DFT results

Neutral Se_Te (site 2 of 2) in Hf₂SSeTe₂ [Cm, #8] (periodic cell with 36 atoms) was studied in PBE+D3(BJ), where its mean density of states in a window of roughly ±0.4 eV centred on E_F equals 0.176 states/eV per atom.

CsTlMg₂Cl₆ [P6̄m2, #187] was studied in PET-OMAD-S (machine-learned potential) (remark: doubtful: the cell and its end members may not have kept one structure), where its energy of mixing ΔE_mix (reference states: CsMgCl₃ and TlMgCl₃, both in space group P63/mmc) equals 4.689 meV atom⁻¹.

A (010)-oriented surface of Ta₂O₅ (tantala) [Cmmm, #65] (film 6.6 angstroms in thickness) was studied in LAK, where its valence band maximum below the vacuum level equals 5.9 eV.

An atomically thin sheet of Ga₄SeS₃ [Cm, #8] (layer count 2) was studied in PBEsol+D3 (remark: doubtful), where its E_vac − E_CBM equals 3.8 eV.

a (110)-oriented rock salt yttrium antimonide surface (film 13.0 angstroms in thickness) was studied in rev-vdW-DF2 (remark: doubtful: it includes the strain energy of another functional's geometry), where its specific surface energy equals 1.2 J m-2.

In the lab, Al0.5In0.5N (alloy, wurtzite, P63mc) shows an optical gap of 2.56 eV (film, sputtered on sapphire, degenerate n-type 10^20-10^21 cm-3, Burstein-Moss shifted). a (110)-oriented InAlN₂ surface [I4̄2d, #122] (film 10.0 angstroms in thickness) was studied in HSE06, where its calculated band-gap energy equals 2.1 eV.

Within PBE, titanium-site vanadium (site 2 of 2) in BaSr₂Ti₃O₉ [P3̄m1, #164] (1 out of 6) (remark: doubtful: the moment doesn't fit the electron count, so bands are partly filled on this k-mesh) is found to have a net spin magnetization integrated over the cell of 0.500 μB and a largest local spin magnetic moment μ_spin of 0.504 μB.

Al6Sb2PAs3 [Cm] was studied in MACE-MPA-0 (machine-learned potential), where its atomic volume equals 25 A^3/atom.

B_Si in SnSi₃Ge₄ [P4̄3m, #215] (1 out of 12) was studied in PBEsol, where its a-axis lattice constant equals 5.638 Å, its avg. dopant–NN distance (4 neighbors) equals 2.138 Å and its per-atom volume change ΔV/V_0 equals -2.643 %.

Within rev-vdW-DF2, PtPdSe₂S₂ [P2₁/c, #14] is found to have an a-axis lattice constant of 5.726 Å, a lattice parameter b of 7.911 Å and a c lattice constant of 5.586 Å.

a (001)-oriented FePdSi₂ surface [P2₁, #4] (film 14.0 angstroms in thickness) was studied in LDA (remark: doubtful: it includes the strain energy of another functional's geometry), where its specific surface energy equals 2.2 J m-2.

As measured, bulk ZnS (2H, P63mc) has a band gap of 3.91 eV (2 K, gap at Gamma). Within HSE06@PBE, a (101̄0)-oriented 2H-zinc sulphide surface (film 6.6 angstroms in thickness) is found to have a calculated band-gap energy of 3.6 eV.

BiNbS₂Se₂ [Pm, #6] was studied in PBE+D3(BJ), where its mean interlayer spacing ⟨d⟩ equals 5.703 Å.

In the lab, HfO2 (Pbca) shows a volume of 11.04 Å³/atom (diffraction). Within PBEsol, HfO2 [Pbca] is found to have an atomic volume of 11 A^3/atom.

Within revPBE+D3(BJ), the (010) surface of BaPI [Cc] (5.1 Å film) (remark: doubtful: the cells may differ in a second way, such as a distortion that only some of them made, so their differences needn't come from the stated change) is found to have an E_vac − E_CBM of 2.5 eV.

An atomically thin sheet of NbWS₄ was studied in PBE, where its work function equals 5.8 eV.